1. ScPd2Zn (P4/mmm): DFT-r2SCAN density 8.530 g/cm³, mean NN distance 2.772 Å, a-axis lattice constant 4.114 Å, c-axis length 3.717 Å, mean distance d_avg of the 12 nearest atoms from the Zn site 2.818 Å
2. ordered Ta0.5Nb1.5Ru3 (Amm2): DFT-r2SCAN density 11.33 g/cm³, mean NN distance 2.619 Å, a-axis lattice constant 4.490 Å, length of lattice vector b 4.490 Å, c-axis length 15.50 Å, average nearest-neighbor distance around Ta (CN = 8) 2.685 Å
3. ordered AlP0.2As0.8 (I-4m2): DFT-r2SCAN density 3.452 g/cm³, mean NN distance 2.436 Å, a-axis lattice constant 3.988 Å, c-axis length 28.16 Å, mean distance d_avg of the 4 nearest atoms from the Al site 2.441 Å
4. PdNiO2 (R-3m): DFT-r2SCAN density 7.746 g/cm³, mean NN distance 1.942 Å, a-axis lattice constant 2.857 Å, c-axis length 17.93 Å, mean distance d_avg of the 6 nearest atoms from the Ni site 1.921 Å
5. ZnPb2I6 (C2/m): r2SCAN+rVV10 density 5.783 g/cm³, mean NN distance 3.001 Å, a-axis lattice constant 15.99 Å, length of lattice vector b 4.362 Å, c-axis length 10.56 Å, ∠(a, c) of the conventional cell 104.6 degrees
6. cubic antiperovskite Ca3SnO: DFT-HSE06 density 3.764 g/cm³, mean NN distance 2.614 Å, a-axis lattice constant 4.827 Å, mean distance d_avg of the 12 nearest atoms from the Sn site 3.413 Å; vs experimental value: a = 4.827 Å (single crystal, 295 K, single-crystal X-ray diffraction)
7. SnMoTe4 (Pmmn): r2SCAN+rVV10 density 6.920 g/cm³, mean NN distance 2.779 Å, a-axis lattice constant 3.704 Å, length of lattice vector b 13.11 Å, c-axis length 7.165 Å, mean distance d_avg of the 6 nearest atoms from the Sn site 3.034 Å
8. CaSnTe2 (R-3m): DFT-PBEsol density 5.425 g/cm³, mean NN distance 3.162 Å, a-axis lattice constant 4.456 Å, c-axis length 22.10 Å, mean distance d_avg of the 6 nearest atoms from the Ca site 3.160 Å
9. HfZr2MoN4 (Pmmm): DFT-PBEsol density 9.490 g/cm³, mean NN distance 2.217 Å, a-axis lattice constant 3.154 Å, length of lattice vector b 4.494 Å, c-axis length 6.333 Å, mean distance d_avg of the 6 nearest atoms from the Mo site 2.250 Å
10. Cs3Au2I (Immm): DFT-HSE06 density 4.633 g/cm³, mean NN distance 3.754 Å, a-axis lattice constant 5.363 Å, length of lattice vector b 7.628 Å, c-axis length 16.11 Å, mean distance d_avg of the 6 nearest atoms from the I site 3.854 Å
11. InSCl (P2_1/m): HSE06+D3 density 3.583 g/cm³, mean NN distance 2.372 Å, a-axis lattice constant 5.472 Å, length of lattice vector b 3.977 Å, c-axis length 7.782 Å, ∠(a, c) of the conventional cell 93.58 degrees
12. Ni6SnSb (P-6m2): DFT-r2SCAN density 9.815 g/cm³, mean NN distance 2.551 Å, a-axis lattice constant 5.233 Å, c-axis length 4.227 Å, average nearest-neighbor distance around Sn (CN = 12) 2.624 Å, average nearest-neighbor distance around Sb (CN = 12) 2.621 Å
13. lead selenide (R3m): DFT-r2SCAN density 6.907 g/cm³, mean NN distance 2.871 Å, a-axis lattice constant 5.187 Å, c-axis length 53.15 Å, mean distance d_avg of the 4 nearest atoms from the Pb site 2.967 Å; vs experimental value: PbSe (rock salt, Fm-3m): density 8.3 g/cm³ (300 K)
14. Hf2CAs (R3m): DFT-r2SCAN density 11.62 g/cm³, mean NN distance 2.423 Å, a-axis lattice constant 3.428 Å, c-axis length 18.70 Å, mean distance d_avg of the 3 nearest atoms from the Hf site 2.337 Å
15. ZrMoTe4 (Pmmn): r2SCAN+rVV10 density 6.925 g/cm³, mean NN distance 2.776 Å, a-axis lattice constant 3.713 Å, length of lattice vector b 13.93 Å, c-axis length 6.469 Å, mean distance d_avg of the 3 nearest atoms from the Te site 2.821 Å
16. ordered Si0.1Ge0.9 (I-4m2): DFT-r2SCAN density 5.027 g/cm³, mean NN distance 2.441 Å, a-axis lattice constant 3.995 Å, c-axis length 28.22 Å, mean distance d_avg of the 4 nearest atoms from the Si site 2.418 Å
17. TiCuAl4 (P4/mmm): DFT-r2SCAN density 3.381 g/cm³, mean NN distance 2.527 Å, a-axis lattice constant 3.997 Å, c-axis length 6.745 Å, mean distance d_avg of the 8 nearest atoms from the Ti site 2.760 Å
18. CsRb3Ca4As2Sb2 (I4mm): DFT-r2SCAN density 3.374 g/cm³, mean NN distance 3.259 Å, a-axis lattice constant 7.453 Å, c-axis length 16.71 Å, average nearest-neighbor distance around Cs (CN = 14) 4.127 Å, average nearest-neighbor distance around Rb (CN = 14) 4.144 Å
19. YLu3Sb2Te2 (Cm): DFT-r2SCAN density 8.173 g/cm³, mean NN distance 3.009 Å, a-axis lattice constant 14.30 Å, length of lattice vector b 4.307 Å, c-axis length 7.453 Å, ∠(a, c) of the conventional cell 99.97 degrees
20. Au3InAl2 (P4/mmm): DFT-r2SCAN density 11.69 g/cm³, mean NN distance 2.754 Å, a-axis lattice constant 3.051 Å, c-axis length 11.60 Å, mean first-shell distance ⟨R⟩ for the Au site 2.995 Å
21. HfCuNiAl (F-43m): DFT-r2SCAN density 9.603 g/cm³, mean NN distance 2.640 Å, a-axis lattice constant 6.097 Å, mean distance d_avg of the 8 nearest atoms from the Cu site 2.640 Å
22. tungsten diarsenide (P-6m2): DFT-r2SCAN density 9.633 g/cm³, mean NN distance 2.464 Å, a-axis lattice constant 3.486 Å, c-axis length 5.466 Å, mean distance d_avg of the 6 nearest atoms from the W site 2.519 Å
23. ordered FrRbAg2Te0.5Se1.5 (Cm): DFT-r2SCAN density 5.931 g/cm³, mean NN distance 3.008 Å, a-axis lattice constant 22.62 Å, length of lattice vector b 4.651 Å, c-axis length 8.047 Å, ∠(a, c) of the conventional cell 110.8 degrees
24. Ti4Ru3Ag (Pmmm): DFT-r2SCAN density 8.333 g/cm³, mean NN distance 2.649 Å, a-axis lattice constant 3.090 Å, length of lattice vector b 4.431 Å, c-axis length 8.769 Å, mean distance d_avg of the 8 nearest atoms from the Ag site 2.734 Å
25. Sc2Sn (P63/mmc): DFT-r2SCAN density 5.121 g/cm³, mean NN distance 2.965 Å, a-axis lattice constant 5.028 Å, c-axis length 6.180 Å, mean first-shell distance ⟨R⟩ for the Sc site 3.210 Å
26. CdRh2Sn (Fm-3m): DFT-r2SCAN density 11.12 g/cm³, mean NN distance 2.767 Å, a-axis lattice constant 6.391 Å, mean distance d_avg of the 8 nearest atoms from the Sn site 2.767 Å
27. AuGaTeSe (I2_12_12_1): DFT-r2SCAN density 7.188 g/cm³, mean NN distance 2.557 Å, a-axis lattice constant 6.071 Å, length of lattice vector b 6.170 Å, c-axis length 11.68 Å, average nearest-neighbor distance around Te (CN = 4) 2.656 Å
28. ordered Ba1.5Sr0.5Ag2Se3 (Cm): DFT-HSE06 density 5.948 g/cm³, mean NN distance 2.870 Å, a-axis lattice constant 16.27 Å, length of lattice vector b 4.396 Å, c-axis length 12.96 Å, ∠(a, c) of the conventional cell 122.2 degrees
29. Sr2ZnS2F2 (P-4m2): DFT-HSE06 density 4.224 g/cm³, mean NN distance 2.432 Å, a-axis lattice constant 3.914 Å, c-axis length 8.796 Å, mean distance d_avg of the 2 nearest atoms from the S site 2.407 Å
30. Zr2Te (P-3m1): DFT-r2SCAN density 6.927 g/cm³, mean NN distance 2.961 Å, a-axis lattice constant 3.647 Å, c-axis length 6.454 Å, mean distance d_avg of the 6 nearest atoms from the Te site 2.961 Å
31. C15 NbCr2, +1.6% uniaxial deformation along [001]: DFT-r2SCAN density 7.886 g/cm³, mean NN distance 2.571 Å, smallest first-neighbour distance of niobium 2.855 Å, longest center-to-vertex distance in the Nb coordination polyhedron 2.998 Å, mean transverse strain ε_trans -0.617 %; vs experimental value: unstrained NbCr2 (C15, Fd-3m): density 7.7 g/cm³ (298 K)
32. InGa2Sb3 (C222): DFT-r2SCAN density 5.553 g/cm³, mean NN distance 2.693 Å, a-axis lattice constant 6.271 Å, length of lattice vector b 18.80 Å, c-axis length 6.285 Å, mean distance d_avg of the 4 nearest atoms from the Sb site 2.719 Å